Simulation summary

We ran PBEsol on the bismuth magnesium oxide Bi2MgO4 [No. 130] and found that its ΔEf is -1.56 eV atom⁻¹.
We ran r2SCAN on the (1-20) surface plane of scandium hafnium nitride ScHf7N10 [No. 1] and found that its specific surface energy is 1.35 J/m^2.
We ran r2SCAN on Fe2P-type Pt2Ge and found that its bulk modulus B0 is 191 GPa.
We ran r2SCAN on intermetallic ZrPd6Zn [No. 123] and found that its ΔEf is -0.62 eV atom⁻¹.
We ran r2SCAN on the silver niobium sulfide AgNb3S6 [No. 193] and found that its net magnetic moment μ is 0.00 μB per atom.
When the copper sulfide Cu3S8 [No. 148] is calculated with r2SCAN+rVV10, the bulk modulus B0 is 68 GPa.
When Na2Li2Sr2CaSi2N6 [Cm] is calculated with HSEsol, the V/N is 13.2 A^3/atom.
We ran r2SCAN on MgBeAl2Si2N6 [No. 8] and found that its bulk modulus B0 is 209 GPa.
We ran r2SCAN on the (110) surface plane of sodium strontium tantalum oxide Na3SrTa4O12 [No. 204] and found that its specific surface energy is 1.52 J/m^2.
When SrCaPrSbO6 [No. 2] is calculated with r2SCAN, the density is 5.59 g cm⁻³ and the E_hull (compound itself excluded from the hull) is 41 meV per atom.
When the potassium lanthanum thorium telluride KLaTh2Te4 [No. 166] is calculated with r2SCAN, the ΔEf is -1.46 eV atom⁻¹.
We ran HSE06 on YB3O6 [Ibam] and found that its net magnetic moment μ is 0.00 μB per atom.
When the yttrium germanide YGe [No. 63] is calculated with r2SCAN, the V/N is 24.5 A^3/atom.
We ran r2SCAN+rVV10 on the calcium yttrium thorium telluride CaY2ThTe6 [No. 162] and found that its net magnetic moment μ is 0.00 μB per atom.
When the (221) surface of PaIr3 [Pm-3m] is calculated with r2SCAN, the specific surface energy is 2.54 J/m^2.
When the tantalum molybdenum nitride Ta3Mo8N18 [No. 38] is calculated with r2SCAN, the bulk modulus B0 is 269 GPa.
When CaLaAlGeN4 [No. 4] is calculated with an estimate of Ce³⁺'s light (PBEsol ΔSCF and a learned potential's force constants, scaled to measurement), the estimated Eem (Ce³⁺, 5d→4f) is 2.19 eV.
We ran r2SCAN+rVV10 on AgS [Pnnm] and found that its V/N is 21.5 A^3/atom.
When Cu2MgSiSe3S [No. 8] is calculated with r2SCAN, the G is 28 GPa and the tensile modulus is 73 GPa.
We ran r2SCAN on Nb3PbC2S2 [No. 166] and found that its bulk modulus B0 is 133 GPa.
We ran r2SCAN with spin-orbit coupling on the silver gold scandium oxide AgAu3Sc4O8 [No. 194] and found that its Eg (r2SCAN+SOC) is 2.07 eV.
We ran PBEsol on intermetallic Ba2PtAu2 [No. 63] and found that its bulk modulus B0 is 47 GPa.
When the (001) surface plane of mercury manganese oxide HgMn6O13 [No. 2] (on: anion, u: Mn 0.5) is calculated with r2SCAN+U with 0.5 eV on Mn, the E_ads(H) on an anion is -0.93 eV.
When L12 LiAu3 is calculated with r2SCAN, the ΔEf is -0.37 eV atom⁻¹.
When Ca6Mg2Sb2Te5 [R-3m] is calculated with HSE06, the calculated band gap is 1.75 eV.
We ran derived from a search for surface states (r2SCAN+rVV10) on Mg6ZnAlSbTe7 [No. 6] (remark: may differ on a face or cut of like energy; a learned potential puts a cut that couldn't be used 0.07 J/m² lower) and found that its surface band gap as a percentage of the bulk gap at the semi-local level is 87 %.
When KSbS2 [No. 148] is calculated with HSE06, the ΔEf is -0.77 eV atom⁻¹.
When ThSb3N [No. 11] is calculated with LDA, the ΔEf is -0.83 eV atom⁻¹.
When the (130) surface plane of lanthanum iridium oxide LaIrO3 [No. 62] is calculated with r2SCAN (remark: may be polar), the specific surface energy is 1.61 J/m^2.
We ran r2SCAN on the scandium technetium germanide Sc2Tc3Ge [No. 194] and found that its ΔEf is -0.46 eV atom⁻¹.
In the lab, SmRuGe (Pnma) shows a volume of 19.11 Å³/atom (diffraction). We ran r2SCAN on the samarium ruthenium germanide SmRuGe [No. 129] and found that its V/N is 20.6 A^3/atom.
We ran r2SCAN+rVV10 on the indium gallium sulfide InGaS3 [No. 36] and found that its bulk modulus B0 is 40 GPa.